Within PBE+D3, ordered CuIn0.5Al0.5O2 [P312, #149] is found to have a calculated band gap of 0.8 eV.
Within PBE+U, Gd2CuO4 [P2_1/c, #14] is found to have a volume of 13 Å³/atom. Experimentally, Gd2CuO4 (I4/mmm) has a volume of 12.85 Å³/atom (diffraction).
Ni11Ge2Se4 [P4mm, #99] ((001)-plane biaxial strain: -2.4%) was studied in rev-vdW-DF2, where its strain normal to the (001) plane equals 2.323 %.
Tm3V2Fe2 [Pbcm] was studied in DFT (PBE), where its formation energy equals 0.1 eV/atom.
Within DFT (r2SCAN), W2MoVS8 [Pmm2, #25] ((010)-plane biaxial strain: +0.75%) is found to have a density of states within about 0.4 eV of the Fermi level of 0.221 states/eV per atom.
Within DFT (PBE), Ni4ZnPb [P-6m2] is found to have a formation energy of 0.1 eV/atom.
HgSiNP [P3m1] (+1.5% uniaxial strain along [11-20]) was studied in PET-OMat-S (machine-learned potential) (remark: without LO-TO splitting), where its highest zone-center phonon frequency equals 923 cm-1.
Na6CTe [P-6m2, #187] was studied in PBE+D3(BJ) (remark: doubtful: it includes the strain energy of another functional's geometry), where its formation energy equals 0.2 eV/atom.
An ultrathin sheet of GeBi2Te4 was studied in HSE06@PBE, where its calculated smallest direct gap equals 1.016 eV.
Within DFT (PBE), LiPtIn2 [Fm-3m] is found to have a volume of 18 Å³/atom.
WSnS4 [P-3m1] was studied in vdW-DF-cx, where its formation energy equals -0.6 eV/atom.
CrN [I4/mmm, #139] (at 5 GPa) was studied in DFT (PBEsol), where its lattice constant a equals 2.867 Å, its lattice constant c equals 4.035 Å, its density equals 6.609 g/cm³, its mean distance to the nearest neighbour equals 2.018 Å, its shortest distance from N to its first shell of neighbours equals 2.018 Å and its longest distance from N to its first shell of neighbours equals 2.027 Å. As measured, CrN (fcc, Fm-3m) at ambient pressure has a density of 6.12 g/cm³.
hexagonal V2N was studied in DFT (PBEsol), where its volume equals 10 Å³/atom.
Within DFT (PBE), W4VN5 [I4/m, #87] (at 1.5 GPa) is found to have a calculated band gap of 0.0 eV.
Within r2SCAN+D4, ZnHgS2 [P-4m2] is found to have a calculated smallest direct gap of 0.939 eV.
Within SevenNet-l3i5 (machine-learned potential), Ga6AlP3As4 [R3m, #160] ((0001)-plane biaxial strain: +1%) is found to have a volume of 23 Å³/atom.